Computed values

With r²SCAN+rVV10, we obtain for a two-dimensional (2D) nanosheet of Ta2PdSe6 (space group C2/m) (2-layer slab) a theoretical band gap of 0.00 eV. When bulk Ta2PdSe6 (C2/m) is measured, the band gap is 0 eV (a metal, no gap).
Calculations on 2H-GaP with PW91 yield a theoretical band gap of 1.26 eV. As measured, GaP (wurtzite, P63mc) has a band gap of 2.13 eV (nanostructure, 4 K).
With DFT-HSE06, we obtain for Tl3AsSe2S (space group Cm) a theoretical band gap of 1.51 eV.
With DFT-PBE, we obtain for CoNi4Cu (space group Cm) a theoretical band gap of 0.00 eV.